Simulation summary

Crystal & Space group & System & Method & Remark & Result & measured \\
\hline
ordered K$_{0.8}$Na$_{0.2}$Cl & I4/m, #87 & - & DFT (PBE) & - & ⟨ε$_∞$⟩ 2.328; long-wavelength index of refraction (isotropic average) 1.526; double refraction (n$_e$ − n$_o$) 0.000; lowest ω$_{opt}$(Γ) (< 0 if imaginary) -39.11 cm⁻¹ & - \\
ordered In$_{0.25}$Al$_{0.75}$N & P3m1, #156 & under 4 GPa & DFT (PBE) & - & ⟨ε$_∞$⟩ 5.241 & - \\
NaCl-type LiI & - & under 4 GPa & DFT (PBEsol) & - & ⟨ε$_∞$⟩ 4.766; long-wavelength index of refraction (isotropic average) 2.183; double refraction (n$_e$ − n$_o$) 0.000 & LiI (Fm-3m) at ambient pressure: electronic permittivity 3.8, refractive index 1.955 (at 589.3 nm) \\
Cs$_2$SnF$_6$ & Fm$\bar{3}$m, #225 & - & BLYP & - & ⟨ε$_∞$⟩ 2.085; long-wavelength index of refraction (isotropic average) 1.444; double refraction (n$_e$ − n$_o$) 0.000 & - \\
zinc-blende AlAs & F-43m & - & DFT (PBE) & - & ⟨ε$_∞$⟩ 9.538; long-wavelength index of refraction (isotropic average) 3.088; double refraction (n$_e$ − n$_o$) 0.000 & electronic permittivity 8.16, refractive index 2.95 (at 850 nm) \\
Bi$_2$S$_3$ & R$\bar{3}$m, #166 & - & PBE+D3(BJ) & doubtful & ⟨ε$_∞$⟩ 14.45; long-wavelength index of refraction (isotropic average) 3.802 & Bi2S3 (orthorhombic, Pnma): electronic permittivity 10.9 \\
zincblende AlP & - & - & DFT (PBE) & - & ⟨ε$_∞$⟩ 8.142; long-wavelength index of refraction (isotropic average) 2.853; double refraction (n$_e$ − n$_o$) 0.000 & electronic permittivity 7.4 (cubic), refractive index 3 (zincblende, at 500 nm) \\
anatase-type ZrO$_2$ & I4$_1$/amd, #141 & ε_[001] = -1%, uniaxial & DFT (LDA) & - & ⟨ε$_∞$⟩ 4.480; long-wavelength index of refraction (isotropic average) 2.117; double refraction (n$_e$ − n$_o$) -0.047 & unstrained ZrO2 (phase not stated): electronic permittivity 4.8 (refractive index squared), refractive index 2.05, size of the birefringence 0.07 \\